Calculations on Ag3Pd3Sn2 in R3m (+2.25% shear strain between [0001] and [1-100]) with WC yield a calculated band gap of 0.00 eV.

Calculations on tetragonal Mn2PdAuSb2 in P-4m2 with HSE06 yield a calculated band gap of 0.00 eV.

With GGA-PBEsol, we obtain for tetragonal YVO4 (yttrium vanadate) in I41/amd (biaxially strained by +2% in the (100) plane) a calculated band gap of 2.83 eV. As measured, unstrained YVO4 (I41/amd) has a band gap of 3.7 eV (phosphor host, Eu activated).

Calculations on hexagonal WSTe in P63mc with HSE06@PBE yield a calculated band gap of 1.00 eV.

With HSE06, we obtain for orthorhombic Hf3AlN in Cmcm a calculated band gap of 0.00 eV.

Calculations on cubic Ta6PdPt in Pm-3 (uniaxially strained by +1.6% along [111], zero transverse strain) with GGA-PBEsol yield a calculated band gap of 0.00 eV.

Calculations on CuPt-ordered InAs0.5Sb0.5 in R3m with HSE06 yield a calculated band gap of 0.00 eV. In experiments on InAs0.5Sb0.5 (alloy, zinc blende, F-43m), the band gap is 0.11 eV (film, 5 K, magneto-infrared transmission).

With GGA-PBEsol, we obtain for orthorhombic TaNb2MoW12 in Fmmm a calculated band gap of 0.00 eV.

Calculations on monoclinic Zn2Si2PSb2As in C2 (biaxially strained by +4.5% in the (001) plane) with HSE06 yield a calculated band gap of 0.68 eV.

With vdW-DF2, we obtain for HfNi7 in P-6m2 a calculated band gap of 0.00 eV.

Calculations on trigonal Fe5Pb in P-3m1 (without spin polarization) with WC yield a calculated band gap of 0.00 eV.

Calculations on D0a MoNi3 (biaxially strained by +1.6% in the (001) plane) with HSEsol yield a calculated band gap of 0.00 eV.

With PBE0, we obtain for trigonal SrPb2As2 in P-3m1 a calculated band gap of 1.10 eV.

Calculations on orthorhombic In2Au4SbBi in Fmmm with GGA-PBEsol yield a calculated band gap of 0.00 eV.

Calculations on triclinic C10H3Br2Cl2IN2 in P1 (pressure: 2 GPa) with HSE06+D3 yield a calculated band gap of 3.92 eV.

Calculations on monoclinic K2Se5 (dipotassium pentaselenide) in C2/m (pressure: 4 GPa) with HSE06 yield a calculated band gap of 1.29 eV.

Calculations on tetragonal MnRh5Co2 in I4/mmm with r²SCAN yield a calculated band gap of 0.00 eV.

Calculations on Hg2Zn3S4Te in R3m with GGA-PBEsol yield a calculated band gap of 0.00 eV.

Calculations on tetragonal GeSn2Zn3O6 in P4mm (pressure: 1 GPa) with r²SCAN+rVV10 yield a calculated band gap of 1.76 eV.

Calculations on cubic Cr3Ir in Pm-3m with HSE06 yield a calculated band gap of 0.00 eV. Experiment gives Cr3Ir (Pm-3n) a band gap of 0 eV (a metal, no gap).

With r²SCAN+D3(BJ), we obtain for trigonal InGa2TeSe2 in P3m1 (biaxially strained by +1% in the (0001) plane) a calculated band gap of 0.37 eV.

Calculations on monoclinic Pb4CdSnS6 in P2/m with HSE06 yield a calculated band gap of 0.38 eV.

Calculations on rhombohedral Cd4HgSe2Te3 in R3m (pressure: 2 GPa) with HSE06 yield a calculated band gap of 0.82 eV.

Calculations on tetragonal Ti4CoNi3Ge4 in I-42m (in the Zr4CoNi3Ge4 lattice) with r²SCAN yield a calculated band gap of 0.00 eV.

With GGA-PBEsol, we obtain for orthorhombic BaCr2O5 in Pmmn a calculated band gap of 0.22 eV.

Calculations on Pb4HgSTe4 in I4mm with HSE06 yield a calculated band gap of 0.00 eV.

Calculations on trigonal W3Se2Te4 in P3m1 (uniaxially strained by -0.8% along [1-100]) with LDA yield a calculated band gap of 0.37 eV.

Calculations on C14H4S12 in P-1 with M06-HF yield a calculated band gap of 7.11 eV.

With GW (G0W0@r²SCAN), we obtain for Ca2SnO4 in I4/mmm a calculated band gap of 5.06 eV. In the lab, Ca2SnO4 (Pbam) shows a band gap of 5.05 eV.

Calculations on hexagonal dilithium peroxide in P63/mmc (uniaxially strained by +1.5% along [1-100]) with DD-r²SCANH yield a calculated band gap of 6.62 eV. As measured, unstrained LiO (P63/mmc) has an optical gap of 3.0 eV (powder, 295 K, UV/Vis diffuse reflectance).

Calculations on triclinic CuMoSe4 in P-1 with HISS (remark: doubtful) yield a calculated band gap of 0.56 eV.

With HSE06, we obtain for trigonal Hf2MoSiC4 in P3m1 a calculated band gap of 0.00 eV.